Computed values

## tetragonal rutile VO2, at 4.5 GPa
DFT (LDA) results
remark: without LO-TO splitting
top zone-centre optical mode: 702 cm⁻¹
observed: VO2 (low-temperature phase, P21/c) at ambient pressure: highest zone-centre phonon 710 cm⁻¹ (infrared-active, E perpendicular to a_m, infrared spectroscopy)

## MnSnO3 (R-3), on the lattice of MgSnO3
rigid-ion Morse (force field) results
remark: without LO-TO splitting
top zone-centre optical mode: 782 cm⁻¹

## Cu2ZrAs2 (P-3m1)
DFT (PBEsol) results
remark: without LO-TO splitting
top zone-centre optical mode: 247 cm⁻¹

## rhombohedral LaAlO3 (R-3c), +2% uniaxial strain along [11-20]
DFT (PBEsol) results
remark: without LO-TO splitting
top zone-centre optical mode: 741 cm⁻¹

## SrGeP2 (I-42d)
SevenNet-0 (machine-learned potential) results
remark: without LO-TO splitting
top zone-centre optical mode: 312 cm⁻¹

## GeVCSn (Cc, no. 9), at 5 GPa
PET-OMAD-S (machine-learned potential) results
remark: without LO-TO splitting
top zone-centre optical mode: 582 cm⁻¹

## AlSCl (P3m1, no. 156), +1.5% uniaxial strain along [1-100], other dimensions held
rVV10 results
remark: without LO-TO splitting
top zone-centre optical mode: 550 cm⁻¹

## ZnGa2STe2Se (P1, no. 1), -1.6% biaxial strain in the (100) plane
DFT (PBEsol) results
remark: without LO-TO splitting
top zone-centre optical mode: 319 cm⁻¹

## TiMoSiC3 (P3m1)
DFT (PBEsol) results
remark: without LO-TO splitting
top zone-centre optical mode: 770 cm⁻¹

## TiO2(B) (C2/m), +1.5% shear strain between [001] and [010]
DFT (PBEsol) results
remark: without LO-TO splitting
top zone-centre optical mode: 836 cm⁻¹
observed: TiO2 (C2/m): highest zone-centre phonon 857 cm⁻¹ (nanostructure, Raman spectroscopy)

## WIr2Cu (I4/mmm, no. 139)
BEEF-vdW results
remark: without LO-TO splitting
top zone-centre optical mode: 210 cm⁻¹

## BaAu (R-3m)
DFT (r2SCAN) results
remark: without LO-TO splitting
top zone-centre optical mode: 106 cm⁻¹

## cubic CaZrF6 (Fm-3m, no. 225)
DFT (PBEsol) results
remark: without LO-TO splitting
top zone-centre optical mode: 622 cm⁻¹
observed: highest zone-centre phonon 637 cm⁻¹ (powder, 295 K, micro-Raman)

## Na3SeO4H (P-43m, no. 215)
DFT (LDA) results
remark: without LO-TO splitting
top zone-centre optical mode: 815 cm⁻¹

## InGaPAs (P3m1)
MACE-MPA-0 (machine-learned potential) results
remark: without LO-TO splitting
top zone-centre optical mode: 337 cm⁻¹

## LiO (C2/m, no. 12)
DFT (PBEsol) results
remark: without LO-TO splitting
top zone-centre optical mode: 880 cm⁻¹
observed: LiO (P63/mmc): highest zone-centre phonon 788 cm⁻¹ (powder, Raman)